DFT results

| Compound | Symmetry | System | Functional | Result | experimental value |
|---|---|---|---|---|---|
| HfGeTe4 | Cmc2_1 | - | rev-vdW-DF2 | vacuum potential step across an isolated monolayer 0.00 eV; EA of an isolated monolayer 4.167 eV | - |
| Th2TcAl3 | P6_3/mmc | compare: mixture | LDA against the same mixture relaxed again | LDA energy relative to the mixture of competing phases -33 meV/atom | - |
| Ca2FeH6 | Fm-3m | - | r2SCAN | D_calc 2.77 g/cm3; energy relative to competing phases -157 meV/atom; cohesion energy 3.14 eV/atom | - |
| InSiTe3 | R-3 | start: r²SCAN, carriers: electrons | G₀W₀@r2SCAN | G0W0 electron effective mass along the lightest direction 0.34 m_e; electron effective mass m* from one-shot GW along the axis of largest mass 0.57 m_e; assured electron DOS mass mde from one-shot GW 0.52 m_e; G₀W₀ conduction-band complexity factor 6.4; assured Fermi surface complexity factor for electrons from G0W0 1.2 | - |
| TlSc4S3 (10-11) surface | P6_3/mmc | - | r2SCAN | surface energy σ 1.0 J/m2 | - |
| Hf2Zn | I4/mmm | - | r2SCAN | calculated energy gap 0.0 eV | - |
| Fe3Ni8 | C2/m | - | r2SCAN | heat of formation -0.1 eV/atom | - |
| clinosafflorite (CoAs2) | - | - | r2SCAN | V/N 15 Å^3/atom | volume 15.42 Å³/atom (diffraction) |